Simulation summary

compound, symmetry, case, method, result, experiment
RbVCl3, P63/mmc, -, r2SCAN+U, V/N 26.2 Å3/atom, volume 25.77 Å³/atom (diffraction)
SrCa2WO6, P-1, -, DFT (r2SCAN), theoretical density 5.10 g cm⁻³; decomposition energy (negative if stable) 42 meV/atom; cohesive energy per atom 6.12 eV atom⁻¹, -
Ta4MoOs3, Im-3m, -, DFT (PBE), V/N 16.3 Å3/atom, -
NaLi2GaP2, P-4m2, -, "an optimally tuned hybrid (PBE-based, with a spin-orbit correction)", "calculated E_g,dir − E_g,fund (OT hybrid functional) 0.00 eV", -
MgCO3, Pnma, -, DFT (PBE), V/N 10.0 Å3/atom, MgCO3 (R-3c): volume 9.31 Å³/atom (diffraction)
La4Y2Pb2B, I4/mmm, -, "the learned potential PET-MAD, at its own relaxed structure and not DFT's", "equilibrium volume predicted by a machine-learned interatomic potential 29.13 Å3/atom; MLIP formation energy (MLIP-relaxed structures) -0.458 eV atom⁻¹; formation energy with respect to competing phases, with relaxations and energies from the same ML interatomic potential 96 meV/atom", -
SiAs2S5, C2, -, r2SCAN+rVV10, theoretical density 2.45 g cm⁻³; decomposition energy (negative if stable) 55 meV/atom; cohesive energy per atom 3.62 eV atom⁻¹, -
CoIBr, Cc, -, DFT (r2SCAN), calculated VBM–CBM gap 1.72 eV, -
K3Si2F11, C2/m, -, hybrid DFT (HSE06), calculated VBM–CBM gap 10.01 eV, -
KLaCo4P4, P4/mmm, no spin, DFT (r2SCAN), V/N 16.7 Å3/atom, -
CNBr3, Pnma, -, r2SCAN+D4, formation energy 0.36 eV atom⁻¹, -
LiMn4CrO8, Cm, -, r2SCAN+U, magnetic moment per atom 0.64 μ_B/atom, -
CsIF4, I4/mcm, -, hybrid DFT (HSE06), calculated VBM–CBM gap 4.76 eV, -
BaAl2S4, P3121, -, DFT (r2SCAN), formation energy -1.58 eV atom⁻¹, -
LiFeAs, Pnma, -, DFT (PBE), formation energy -0.39 eV atom⁻¹, -
Ni7O8, P-3m1, -, r2SCAN+U, formation energy -1.11 eV atom⁻¹, -
Cs3Cr3Hg4Sb5, Amm2, -, DFT (r2SCAN), theoretical density 6.43 g cm⁻³; decomposition energy (negative if stable) 137 meV/atom; cohesive energy per atom 2.01 eV atom⁻¹; DOS(E_F) 0.63 per eV per atom, -
MgCo2Cl6, Pnnm, -, r2SCAN+U+rVV10, formation energy -1.39 eV atom⁻¹, -
CaSO4, P-43m, -, hybrid DFT (HSE06), calculated VBM–CBM gap 7.32 eV, -
CsLi2YO3, P63mc, -, DFT (r2SCAN), formation energy -2.39 eV atom⁻¹, -
YNi4B, P6/mmm, -, DFT (r2SCAN), formation energy -0.46 eV atom⁻¹, -
KLi2BO3, Pnma, -, "G0W0 from r2SCAN, before the exciton", one-shot GW bandgap before subtracting the exciton binding energy 7.68 eV, -
Fe2ZnN, P63/mmc, -, DFT (PBE), theoretical density 7.51 g cm⁻³; decomposition energy (negative if stable) 82 meV/atom; cohesive energy per atom 4.08 eV atom⁻¹; DOS(E_F) 0.36 per eV per atom, -
CaMnInO4, C2, -, r2SCAN+U+rVV10, V/N 11.7 Å3/atom, -